{"compound": "ordered Hf0.5Ti1.5Ge", "space_group": "I4mm", "method": "r²SCAN+D3(BJ)-ATM", "average volume per atom [Å³ per atom]": 16.7}
{"compound": "InRuZr2", "space_group": "P4/mmm", "method": "DFT-r2SCAN", "average volume per atom [Å³ per atom]": 19.9}
{"compound": "CaSi2Zn2", "space_group": "I4/mmm", "method": "DFT (LDA)", "average volume per atom [Å³ per atom]": 17.0}
{"compound": "Al4Ba2Ga3InSr2", "space_group": "I4mm", "method": "DFT-r2SCAN", "average volume per atom [Å³ per atom]": 27.4}
{"compound": "AlGa2InP4", "space_group": "P-4m2", "method": "PET-OMAD-S (machine-learned potential)", "average volume per atom [Å³ per atom]": 21.5}
{"compound": "AlInN4Sc2", "space_group": "P4mm", "method": "DFT-HSE06", "average volume per atom [Å³ per atom]": 11.0}
{"compound": "LaMoN3", "space_group": "Ama2", "method": "DFT-r2SCAN", "average volume per atom [Å³ per atom]": 16.3}
{"compound": "BrClH2O2SnSr", "space_group": "Cm", "method": "MACE-MPA-0 (machine-learned potential)", "average volume per atom [Å³ per atom]": 19.0}
{"compound": "Al2GaP2Sb", "space_group": "I-4m2", "system": "at 1 GPa", "method": "DFT-PBEsol", "average volume per atom [Å³ per atom]": 22.6}
{"compound": "α-plumbous fluoride", "space_group": "Pnma", "method": "DFT-PBEsol", "average volume per atom [Å³ per atom]": 15.7, "measured": "volume = 16.01 Å³/atom (diffraction)"}
{"compound": "Co6HfSc4Zr", "space_group": "I4/mmm", "method": "DFT-PBEsol", "average volume per atom [Å³ per atom]": 14.9}
{"compound": "BaSb2O6", "space_group": "Pbam", "method": "DFT-PBEsol", "average volume per atom [Å³ per atom]": 13.6, "measured": "BaSb2O6 (P-31m): volume = 15.59 Å³/atom (294 K, diffraction)"}